ordered Cd0.5Zn0.5Se (P63mc), +3% (0001) biaxial strain
functional: LDA+U
harmonic average of the effective mass of holes over crystal directions: 0.171 m0

ScNbO4 (scandium niobium oxide) (P-4m2), under an applied pressure of 8 GPa
functional: MACE-MPA-0 (machine-learned potential)
lowest ω_opt(Γ) (< 0 if imaginary): -91.95 1/cm

GeSi3C (R3m), +1.2% biaxial strain in the (0001) plane
functional: DFT (PBE)
out-of-plane strain normal to (0001): -0.458 %

ordered AlP0.5As0.5 (R3m)
functional: DFT (PBEsol)
enthalpy of formation: -0.5 eV/atom

rock-salt ScSb (Fm-3m)
functional: AM05
volume per atom: 25 Å³ per atom
measured: volume = 24.87 Å³/atom (diffraction)

MoN (molybdenum nitride) (P63/mmc)
functional: DFT (PBE)
remark: doubtful: it includes the strain energy of another functional's geometry
enthalpy of formation: -0.4 eV/atom
measured: MoN (phase not stated): formation enthalpy = -70 kJ/mol

ordered AuCl0.5Br0.5 (I41md), -1.2% (001) biaxial strain
functional: SevenNet-0+D3(BJ) (machine-learned potential)
volume per atom: 26 Å³ per atom

ScAlN2 (C2/m)
functional: DFT (PBEsol)
lowest ω_opt(Γ) (< 0 if imaginary): 193.8 1/cm

4H-SiC, -0.5% (10-10) biaxial strain
functional: PBE+D3(BJ)
volume per atom: 10 Å³ per atom
measured: unstrained SiC (R3m): volume = 10.35 Å³/atom (diffraction)

HfZrTi2Si4 (hafnium zirconium titanium silicide) (Pm)
functional: DFT (PBEsol)
lattice parameter along the a axis: 5.121 Å
b: 3.694 Å
cell length c: 6.668 Å
calculated density: 6.291 g/cm³
mean nearest-neighbour (NN) spacing: 2.519 Å
β (conventional cell): 90.12 degrees

ZrTa8AlC6 (zirconium tantalum aluminum carbide) (P-6m2), -0.8% (0001) biaxial strain
functional: SevenNet-l3i5 (machine-learned potential)
energy difference ΔE with respect to the unstrained lattice: 1.818 meV atom⁻¹
mean in-plane stress σ∥ (positive = tensile): -2.752 GPa

Co3NiGeSi3 (Pm), with the lattice vectors of Pt3NiGeSi3
functional: r2SCAN meta-GGA
density of states N(E) averaged over approximately EF ± 0.2 eV: 0.555 states/eV per atom